1. O4Pb2Sn (#139), at 3 gigapascals: CHGNet 0.3.0 (machine-learned potential) volume 15.2 Å³/atom
2. MnPtO4 (C2/m): r²SCAN+rVV10 volume 11.0 Å³/atom
3. Ru5Ti3 (#123): PET-OMat-S (machine-learned potential) volume 14.6 Å³/atom
4. gray As (#166), at 1 gigapascals: rVV10 volume 23.1 Å³/atom; vs experiment: As (R-3m) at ambient pressure: volume = 21.52 Å³/atom (299 K, diffraction)
5. CaGe4O9 (#5): rigid-ion Morse (force field) volume 12.8 Å³/atom
6. Mg4O8SiSn (#156), -2% uniaxial strain parallel to [1-100]: rigid-ion Morse (force field) (remark: doubtful: this method may have relaxed the cell to another structure than the given one) volume 11.5 Å³/atom
7. Al3Ga5SSe7 (#156): rev-vdW-DF2 volume 24.6 Å³/atom
8. C12Cl8N4O2 (C2/m): r²SCAN+D3(BJ) volume 15.8 Å³/atom